Simulation summary

At the RPBE level, spinel CdCr2S4 (+2.25% biaxial strain in the (001) plane) shows a net magnetic moment of 0.9 μB/atom. As measured, unstrained CdCr2S4 (Fd-3m) has a saturation moment per atom of 0.8286 μB (single crystal, 4.5 K, SQUID magnetometry at 1 T).
According to WC, La2FeAlO6 in Fm-3m (remark: doubtful: it includes the strain energy of another functional's geometry) has a formation energy of -2.9 eV/atom.
According to PBEsol, NbW in Cmmm (-1.5% uniaxial strain along [010]) (remark: without LO-TO splitting) has a highest zone-center phonon frequency of 236 cm-1.
At the r²SCAN level, MnZnSb2O7 in C2 (-0.8% uniaxial strain along [010]) shows a largest spin moment on one atom of 4.537 μB, an energy relative to the unstrained cell of 0.181 meV/atom and a uniaxial stress, positive in tension of -0.212 GPa.
At the PBEsol level, Li4PCl in R-3m shows a mean electron effective mass of 0.32 m_e.
At the WC level, α-Co in P6_3/mmc shows a density of states within about 0.2 eV of the Fermi level of 0.824 states/eV per atom, a spin polarisation near the Fermi level of -62.98 % and a largest spin moment on one atom of 1.593 μB. Experimentally, Co (P63/mmc) has an ordered moment of 1.72 μB (for Co, 0 K, neutron diffraction).
At the PBEsol level, HfSi2O6 in C2 shows a volume of 16 Å³/atom.
At the PET-OMat-S (machine-learned potential) level, HfTi2N3 in Immm shows a formation energy of -1.8 eV/atom.
At the PBE+D3(BJ) level, ordered Hf0.25Zr0.75S0.5Se1.5 in Pm shows a formation energy of -1.4 eV/atom.
According to PBE+D3(BJ), SnSbF in P-6m2 has a volume of 20 Å³/atom.
According to PBE, ordered Hf0.5Zr0.5Ni3 in P-6m2 has a lattice constant a of 5.298 Å, a lattice constant c of 4.302 Å, a density of 9.874 g/cm³, a mean distance to the nearest neighbour of 2.529 Å, a shortest distance from Ni to its first shell of neighbours of 2.483 Å and a longest distance from Ni to its first shell of neighbours of 2.815 Å.
According to LDA, Ta2VC3 in Immm (-1.5% biaxial strain in the (100) plane) has a longest distance from Ta to its first shell of neighbours of 2.191 Å and a strain normal to the (100) plane of 0.964 %.
At the MACE-MPA-0+D3(BJ) (machine-learned potential) level, AlNbC2 in P6_3mc shows a lowest optical phonon at the zone centre (negative if imaginary) of 68.64 cm⁻¹.
According to r2SCAN+SOC, Nb2CGe MAX phase has a density of states within about 0.2 eV of the Fermi level of 0.333 states/eV per atom.
At the PBE level, HfSiO4 in I4_1/a (on the lattice of HfGeO4) shows a mean distance to the nearest neighbour of 1.779 Å and a mean distance from the Si site to its 4 nearest neighbours of 1.694 Å.
At the LDA level, TaMoS3Se in P3m1 (+2% uniaxial strain along [1-100], other dimensions held) shows a computed band gap of 0.0 eV.
At the PBE level, delafossite CuAlO2 in R-3m (-2.4% biaxial strain in the (0001) plane) shows a lowest optical phonon at the zone centre (negative if imaginary) of 146.5 cm⁻¹, a mean electronic relative permittivity of 5.675, a long-wavelength refractive index (mean over directions) of 2.382 and a birefringence (extraordinary less ordinary index) of -0.325. Experimentally, unstrained CuAlO2 (R-3m) has an electronic permittivity of 5.1 (single crystal, in the basal plane, fit to refractive-index dispersion from interference fringes).
According to PBE, LiZn4PBi2 in P4/mmm (at 3 GPa) has a volume of 26 Å³/atom.
According to PBE, NbZrO4 in P-4m2 (-1.2% biaxial strain in the (001) plane) has a density of states within about 0.2 eV of the Fermi level of 0.649 states/eV per atom, an energy relative to the unstrained cell of 5.505 meV/atom and a mean in-plane stress, positive in tension of -6.688 GPa.
At the vdW-DF-cx level, ordered BaZrSe1.5Te1.5 in Amm2 shows a density of states within about 0.2 eV of the Fermi level of 0.237 states/eV per atom.
At the PET-MAD-S 1.6 (machine-learned potential) level, YSc2GaN4 in I-4m2 shows a lowest optical phonon at the zone centre (negative if imaginary) of -155.2 cm⁻¹.
At the PET-OMat-S+D3(BJ) (machine-learned potential) level, zinc-blende InP in F-43m shows a volume of 26 Å³/atom. Experiment gives it a volume of 25.41 Å³/atom (diffraction).
At the LDA level, H2CdO2 in P-3m1 shows a bulk modulus of 65 GPa. Measurements on it find a bulk modulus of 37.6 GPa (powder, 300 K, X-ray diffraction in a diamond anvil cell).
At the PBE level, ordered Hg0.5Zn0.5S in P3m1 (remark: without LO-TO splitting) shows a highest zone-center phonon frequency of 307 cm-1.
At the LDA level, FeMn2Ni in P4/mmm (on the lattice of FePt2Ni) shows a mean Fermi velocity of 2.005 10⁵ m/s, a spin polarisation near the Fermi level of 13.56 %, an elastic constant C11 of -301.2 GPa, an elastic constant C12 of -374.4 GPa, an elastic constant C13 of -139.4 GPa and an elastic constant C33 of -9.51 GPa.
At the PBE level, In in I4/mmm (at 3 GPa) shows a resistivity times mean free path, ρλ (in the basal plane) of 6.688 10⁻¹⁶ Ω m² and a resistivity times mean free path, ρλ (along c) of 7.509 10⁻¹⁶ Ω m².
According to PBE, CdSb in Pmmm has a density of states within about 0.2 eV of the Fermi level of 0.517 states/eV per atom, a mean Fermi velocity of 11.76 10⁵ m/s and an energy relative to the Pbca structure of 148.1 meV/atom.
According to PBEsol, ordered Ga0.875Al0.125Sb in P3m1 has a volume of 29 Å³/atom.
According to r²SCAN, W2NbCrN4 in P3m1 (+2% biaxial strain in the (0001) plane, other dimensions held) has a mean distance to the nearest neighbour of 2.156 Å, a shortest distance from W to its first shell of neighbours of 2.139 Å and a longest distance from W to its first shell of neighbours of 2.294 Å.
At the GFN1-xTB (tight binding) level, ordered W0.25Mo0.75S2 in Imm2 (+0.5% biaxial strain in the (010) plane) (remark: doubtful: it relaxed to a cell whose proportions differ from the given one's by over 8%) shows a mean electron effective mass of 0.81 m_e.
At the PET-OMAD-S (machine-learned potential) level, NiAl7 in I4/mmm (+1.2% biaxial strain in the (001) plane) shows an energy relative to the unstrained cell of 2.295 meV/atom and a mean in-plane stress, positive in tension of 2.009 GPa.
According to PBE, ordered Ba0.5Sr0.5TiO3 in R3m (-0.8% biaxial strain in the (0001) plane) has a volume of 13 Å³/atom.